SG4 run on In2Ni3Sb [P6/mmm, No. 191] finished: calculated bandgap = 0.00 eV
DD-RSH-CAM run on NaIF [I4/mmm] finished: calculated bandgap = 2.75 eV
vdW-DF2 run on BiZnSrNa [F-43m, No. 216], lattice parameters set to NaSrHgBi values finished: calculated bandgap = 0.48 eV
r2SCAN run on RuRhPt2 [P4/mmm] finished: density of states within about 0.2 eV of the Fermi energy = 1.520 states/eV per atom, average Fermi velocity = 3.556 10⁵ m/s, isotropic shear modulus μ (Hill approximation) = 133.8 GPa, Hill Young's modulus E_H = 348.2 GPa, elastic stiffness c11 = 437.0 GPa, elastic stiffness c12 = 209.2 GPa
HSE06 run on ZrBi2PbO6 [R3, No. 146] finished: lowest zone-center optical phonon frequency (negative if imaginary) = 68.02 cm^-1
r2SCAN run on 2H-BaNiO3 [P63/mmc], +0.75% biaxial strain in the (10-10) plane finished: c-axis lattice parameter = 4.815 Å, mass density = 6.071 g cm⁻³, mean nearest-neighbor separation = 2.061 Å, minimum first-shell distance around Ba = 2.821 Å, longest Ba bond length in the first coordination shell = 3.032 Å, out-of-plane strain ε_⊥ for the (10-10) orientation = -0.443 % [expt.: unstrained BaNiO3 (P63/mmc): a = 5.625, c = 4.82 Å (powder X-ray diffraction)]
PET-OMat-S (machine-learned potential) run on BiSrK [F-43m, No. 216] finished: E_f = -0.62 eV atom⁻¹
BEEF-vdW run on WMo2Hf3N6 [R32, No. 155] finished: volume = 12.8 Å³/atom
r²SCAN+rVV10 run on WSeTe [P-3m1, No. 164] finished: volume = 23.3 Å³/atom
r²SCAN+rVV10 run on Mn3BeSe4 [R3m, No. 160] (remark: not the ground state) finished: E_f = -0.82 eV atom⁻¹
rev-vdW-DF2 run on 3R-MoS2 [R3m] finished: unit-cell edge length a = 3.171 Å, c-axis lattice parameter = 18.44 Å, mass density = 4.964 g cm⁻³, mean nearest-neighbor separation = 2.410 Å, minimum first-shell distance around Mo = 2.410 Å, longest Mo bond length in the first coordination shell = 2.410 Å [expt.: a = 3.163, c = 18.37 Å (3R, single crystal), density 5.0098 g/cm³ (3R, single crystal)]
HSE06 run on GaZn3 [R-3m, No. 166] (remark: doubtful: it includes the strain energy of another functional's geometry) finished: E_f = 0.04 eV atom⁻¹
SevenNet-l3i5 (machine-learned potential) run on Mn2W [Fd-3m, No. 227] finished: polycrystalline longitudinal elastic wave velocity v_l = 5.116 km s⁻¹, transverse acoustic velocity v_T in polycrystalline form = 2.613 km s⁻¹, θ_D^el = 376.5 K
HSE06 run on InAl3P4 [P-4m2], at 2 GPa finished: calculated minimum direct energy gap = 2.248 eV
mBEEF run on AlYF6 [Fm-3m, No. 225] finished: volume = 15.7 Å³/atom
PBEsol run on In3Na2Br4Cl [C2/m, No. 12] finished: low-frequency dielectric constant = 18.9
LDA run on PbSr3Se4 [P4/mmm, No. 123], +0.5% biaxial strain parallel to (001) finished: calculated minimum direct energy gap = 1.203 eV
SevenNet-l3i5 (machine-learned potential) run on Ti6O [P-31m], +2% biaxial strain in the (11-20) plane, other dimensions held finished: strain energy = 11.19 meV per atom, average in-plane normal stress (+ tensile, − compressive) = 5.452 GPa
HSE06 run on TaAg2Ga3 [P4mm], on the lattice of TaAg2Al3 (remark: without LO-TO splitting) finished: ω_max(Γ) = 210 cm^-1
HSE06 run on BiNiPd [P-62m, No. 189] finished: calculated bandgap = 0.00 eV
r²SCAN+D3(BJ)-ATM run on PtRbO6I [P312, No. 149] finished: lowest zone-center optical phonon frequency (negative if imaginary) = 72.08 cm^-1, one-third of the trace of the high-frequency dielectric tensor = 3.715, n_∞ (orientational average) = 1.927, refractive index difference n_e − n_o = -0.519
r²SCANh run on ordered Sn0.25Si0.75 [P3m1, No. 156], pressurized to 4 GPa finished: calculated minimum direct energy gap = 0.926 eV
r2SCAN run on SrGeNb2O8 [C2/m], -2% biaxial strain in the (001) plane finished: calculated minimum direct energy gap = 4.681 eV
PBEsol run on Ni2YMg2 [I4/mmm, No. 139] finished: density of states within about 0.2 eV of the Fermi energy = 0.639 states/eV per atom, isotropic shear modulus μ (Hill approximation) = 22.65 GPa, Hill Young's modulus E_H = 61.94 GPa, elastic stiffness c11 = 101.3 GPa, elastic stiffness c12 = 67.11 GPa, elastic stiffness c13 = 59.19 GPa
PBEsol+DMFT run on VSe2 [P42/mnm] finished: calculated bandgap = 0.00 eV
GW (G₀W₀@PBEsol) run on CdZnMgSe2Te [P1, No. 1] finished: calculated bandgap = 2.12 eV
r2SCAN run on CuSc4Mg3 [P4/mmm, No. 123] finished: E_f = -0.10 eV atom⁻¹
PBEsol run on AlZn2Pt [Pmmn, No. 59] finished: density of states within about 0.2 eV of the Fermi energy = 0.273 states/eV per atom, isotropic shear modulus μ (Hill approximation) = 46.03 GPa, Hill Young's modulus E_H = 124.9 GPa, Poisson's ratio from the Hill-averaged bulk and shear moduli = 0.357, polycrystalline longitudinal elastic wave velocity v_l = 4.456 km s⁻¹, transverse acoustic velocity v_T in polycrystalline form = 2.104 km s⁻¹
r2SCAN run on Bi3Ni2In4Ag2Sb [C2, No. 5] finished: mass density = 9.505 g cm⁻³, mean nearest-neighbor separation = 2.812 Å, unit-cell edge length a = 9.678 Å, unit-cell edge length b = 9.854 Å, c-axis lattice parameter = 5.646 Å, lattice angle β of the conventional cell = 90.16 deg
PBEsol run on Pd5Ta [Cmmm, No. 65], +1.6% biaxial strain parallel to (010) finished: density of states within about 0.2 eV of the Fermi energy = 0.529 states/eV per atom, strain energy = 5.840 meV per atom, average in-plane normal stress (+ tensile, − compressive) = 3.896 GPa
ωB97X run on YSO [Cmce] finished: calculated bandgap = 7.20 eV
PET-OMat-S (machine-learned potential) run on CaPtAl2 [R3m] finished: volume = 21.7 Å³/atom